| formula | space group | case | measured | functional | remark | result |
|---|---|---|---|---|---|---|
| Hf₃FeIr₂ | P4/mmm, No. 123 | -1.2% isotropic strain within the (001) plane | - | DFT-PBEsol | - | electron spin polarization in an energy window around EF 20.89 %; maximum local spin moment 1.052 μ_B; strain energy per atom 4.068 meV/atom; average in-plane stress (tensile positive) -2.467 GPa |
| RhCo₂Cu₂Al | Imm2, No. 44 | - | - | DFT-r2SCAN | - | electron spin polarization in an energy window around EF -52.96 %; maximum local spin moment 1.935 μ_B |
| CaNiO₂ | P4/mmm, No. 123 | - | - | DFT-r2SCAN | - | electron spin polarization in an energy window around EF -56.38 % |
| Mg₄MnPd₅ | P4/mmm, No. 123 | - | - | MS-B86bl | not the ground state | electron spin polarization in an energy window around EF -6.78 %; maximum local spin moment 4.111 μ_B |
| Ag2CoAl3 | P3m1 | - | - | DFT-r2SCAN | - | electron spin polarization in an energy window around EF -9.32 %; maximum local spin moment 1.595 μ_B |
| VSe | P6₃/mmc, No. 194 | +1% isotropic strain within the (0001) plane | - | DFT-r2SCAN | not the ground state | electron spin polarization in an energy window around EF 30.95 %; maximum local spin moment 2.722 μ_B; strain energy per atom 1.840 meV/atom; average in-plane stress (tensile positive) 1.513 GPa |
| KNp₂Te₆ | Immm, No. 71 | - | - | DFT-HSE06 | doubtful: the k-points may have missed a band edge, or a crossing of bands | electron spin polarization in an energy window around EF 64.04 %; maximum local spin moment 3.570 μ_B |
| AuNi₂IO₆ | R3, No. 146 | in the AgNi₂IO₆ lattice | - | DFT-PBEsol | doubtful | electron spin polarization in an energy window around EF -37.31 % |
| MnMoP₂ | P6₃/mmc, No. 194 | - | - | LDA (VWN) | doubtful | electron spin polarization in an energy window around EF -12.52 % |
| Cr₂MoZn₁₂ | I4/m, No. 87 | in the Cr₂MoAu₁₂ lattice | - | DFT-PBEsol | - | electron spin polarization in an energy window around EF -11.37 %; maximum local spin moment 3.519 μ_B |
| RbReF₆ | Fm3̄m, No. 225 | - | - | DFT-r2SCAN | - | electron spin polarization in an energy window around EF 100 %; maximum local spin moment 1.686 μ_B |
| In3TiSn2O6 | C2/m | C2/m order with 67% unlike pairs | - | BEEF-vdW | doubtful | electron spin polarization in an energy window around EF -1.75 % |
| SrMn3O4 | P4/mmm | on the lattice of SrCu3O4 | - | DFT-r2SCAN | doubtful | electron spin polarization in an energy window around EF -23.68 % |
| TiAlBr₆ | R3̄, No. 148 | - | - | r2SCAN+D3(BJ) | - | electron spin polarization in an energy window around EF 100 %; maximum local spin moment 0.925 μ_B |
| Y₂Co₆Al₃B | P6̄m2, No. 187 | under uniaxial strain of -2% in the [0001] direction | - | DFT-r2SCAN | doubtful | electron spin polarization in an energy window around EF -42.80 %; strain energy per atom 3.271 meV/atom; uniaxial stress (tension positive) -3.661 GPa |
| Gd₂Pd₆In | P3̄m1, No. 164 | - | - | DFT-PBEsol | - | electron spin polarization in an energy window around EF -3.25 %; modulus of rigidity (Hill average) 24.57 GPa; Young's modulus (Voigt–Reuss–Hill average) 69.00 GPa; elastic tensor component C11 193.2 GPa; elastic tensor component C12 87.75 GPa; elastic tensor component C13 96.52 GPa |
| pyrochlore Lu₂V₂O₇ | - | - | ordered moment = 0.95 μB (powder, for V, 5 K, SQUID saturation moment per V) | DFT-PBEsol | - | electron spin polarization in an energy window around EF 97.82 %; maximum local spin moment 1.001 μ_B |
| BaOsPtO₆ | P3̄1c, No. 163 | - | - | DFT-PBEsol | - | electron spin polarization in an energy window around EF 43.59 %; maximum local spin moment 1.255 μ_B |
| CoPt7 | Fm-3m | +2% biaxial strain in the (001) plane | - | MS0 | - | electron spin polarization in an energy window around EF -33.89 %; maximum local spin moment 2.319 μ_B; strain energy per atom 10.92 meV/atom; average in-plane stress (tensile positive) 6.069 GPa |
| Cr₃Au | Pm3̄n, No. 223 | in the V₃Au lattice | - | DFT-r2SCAN | doubtful | electron spin polarization in an energy window around EF -0.29 % |
| VAl4 | Im-3m | - | - | DFT (LDA) | - | electron spin polarization in an energy window around EF -52.53 %; maximum local spin moment 0.521 μ_B |
| Ti2WPt3 | P3m1 | at 12 GPa | - | r2SCAN-L | - | electron spin polarization in an energy window around EF -3.52 %; maximum local spin moment 0.396 μ_B |
| YReCo₄ | F4̄3m, No. 216 | - | - | DFT-r2SCAN | - | electron spin polarization in an energy window around EF -74.68 % |
| cubic SrVO₃ | - | - | - | WC | doubtful: the k-mesh, or the interpolation on it, may be too coarse | electron spin polarization in an energy window around EF 11.92 %; maximum local spin moment 0.244 μ_B |
| UCo₅Si₃ | P4/mmm, No. 123 | +2.25% equibiaxial strain in (001), other strain components zero | - | AM05 | - | electron spin polarization in an energy window around EF 30.51 % |
| CePt₂Zn₃ | P6/mmm, No. 191 | - | - | DFT-PBEsol | - | electron spin polarization in an energy window around EF 50.17 %; maximum local spin moment 0.466 μ_B |
| Sc3CoPt2 | P4/mmm | -0.75% biaxial strain in the (001) plane | - | DFT (LDA) | doubtful | electron spin polarization in an energy window around EF -1.46 %; maximum local spin moment 0.185 μ_B |
| Heusler ZrCo₂Sn | - | - | - | DFT-PBEsol | doubtful | electron spin polarization in an energy window around EF 54.18 % |
| CoAg₄Cu₅ | P3m1, No. 156 | - | - | DFT-PBEsol | - | electron spin polarization in an energy window around EF -30.90 %; maximum local spin moment 1.732 μ_B |
| Sr₂IrO₄ | I4/mmm, No. 139 | - | Sr2IrO4 (tetragonal layered perovskite, I41/acd): ordered moment = 0.208 μB (single crystal, for Ir, 4 K, single-crystal neutron diffraction) | DFT-r2SCAN | - | electron spin polarization in an energy window around EF -51.83 %; elastic tensor component C13 69.72 GPa; elastic tensor component C33 268.4 GPa; elastic tensor component C44 61.42 GPa; maximum local spin moment 0.492 μ_B; isotropic Poisson ratio (VRH) 0.301 |
| VNb₂WSe₈ | Pmm2, No. 25 | - | - | HSE06+D3(BJ) | doubtful | electron spin polarization in an energy window around EF -16.96 % |
| LaEuNi2O6 | P4/mmm | - | - | DFT-PBEsol | - | electron spin polarization in an energy window around EF 75.19 %; maximum local spin moment 6.178 μ_B |